Q: What does mBEEF give for hexagonal Ca3Na3P2Sb (P-62m)?
A: The mean electron effective mass is 0.31 m_e.

Q: What does r2SCAN give for trigonal Zn3Cd3S4Se2 (P3m1)?
A: The lowest optical phonon at the zone centre (negative if imaginary) is 27.33 cm⁻¹.

Task: estimate the PBEsol result for tetragonal AgRuMo2 (P4mm).
Answer: density of states within about 0.2 eV of the Fermi level 0.955 states/eV per atom, mean Fermi velocity 2.640 10⁵ m/s, elastic constant C11 245.1 GPa, elastic constant C12 245.4 GPa, elastic constant C13 180.6 GPa and elastic constant C33 214.7 GPa

When NbPt3 (P21/m) is measured, the volume is 15.35 Å³/atom (diffraction).
Task: estimate the r2SCAN result for NbPt3 (Pm-3m).
Answer: volume 15.7 Å³/atom

Measurements on CuBiSeO (P4/nmm) find a thermal conductivity of 0.6 W/(m K) (polycrystal, 298 K, lattice part, undoped). Measurements on unstrained CuBiSeO (P4/nmm) find a thermal conductivity of 1 W/(m K) (polycrystal, 298 K).
Task: estimate the PET-OMAD-S (machine-learned potential) result for tetragonal CuBiSeO (P4/nmm) (biaxial ε_∥ = -0.75%, (001) plane).
Answer: mean lattice thermal conductivity at 300 K 1.760 W/(m K), lattice thermal conductivity across the c axis at 300 K 2.278 W/(m K), lattice thermal conductivity along the c axis at 300 K 0.722 W/(m K) and mean lattice thermal conductivity at 300 K with a single isotope of each element 1.762 W/(m K)

Q: What does r2SCAN+rVV10 give for orthorhombic Ba2Sb2O7 (Imma)?
A: The formation energy is -2.32 eV/atom.

Q: What does PBEsol give for tetragonal Zn2Ni3W (P4/mmm)?
A: The lowest optical phonon at the zone centre (negative if imaginary) is 95.85 cm⁻¹, the resistivity from phonons at 300 K (in the basal plane) is 11.52 μΩ cm, the resistivity from phonons at 300 K (along c) is 11.81 μΩ cm, the electron-phonon coupling constant λ is 0.255 and the electrons' mean free path at 300 K is 10.03 nm.

Task: estimate the PBEsol+SOC result for Ti2VSi2Ge (Cmmm).
Answer: computed band gap 0.00 eV

Q: What does PBEsol give for hexagonal Gd2O3 (P-3m1) (-3.6% (10-10) biaxial strain, out-of-plane dimension fixed)?
A: The net magnetic moment is 2.80 μB/atom.

Q: What does r2SCAN give for beta-RbSiH3 (remark: without LO-TO splitting)?
A: The highest zone-center phonon frequency is 1955 cm-1.

Task: estimate the HSEsol result for tetragonal Ni2HfSi2 (I4/mmm).
Answer: density of states within about 0.2 eV of the Fermi level 0.330 states/eV per atom

Task: estimate the GW (G₀W₀@PBE) result for monoclinic PtTeBr2 (P21/m).
Answer: computed smallest direct gap 2.151 eV